When gamma-HAlO2 (space group Cmc2_1, #36) is calculated with PBE+D3(BJ), the mean atomic volume is 8 Å3/atom. Experimentally, it has a volume of 8.16 Å³/atom (diffraction).
We ran PBE+U on RbFeGeO4 (space group Pnma) and found that its magnetic moment is 0.0 Bohr magnetons per atom.
We ran HSE06@PBE on Na2SeCl3I3 (space group R3m, #160) (at 2 GPa) and found that its computed energy gap is 1.3 eV.
When ordered Sr0.5Ca0.5TiO3 (space group I-42m, #121) is calculated with LDA (remark: doubtful), the m_e* is 0.79 mₑ.
We ran PBE on anatase TiO2 (space group I41/amd) and found that its lowest optical phonon frequency at Γ (imaginary shown as negative) is 115.1 cm^-1.
When MoAs (space group P63/mmc) is calculated with SevenNet-l3i5 (machine-learned potential), the mean atomic volume is 16 Å3/atom.
When PbSn (space group I-4m2) is calculated with PET-MAD-S 1.6 (machine-learned potential), the mean atomic volume is 30 Å3/atom.
When Mn2SSe (space group R-3m) (+3% biaxial strain in the (0001) plane) is calculated with r²SCAN, the magnetic moment is 0.0 Bohr magnetons per atom.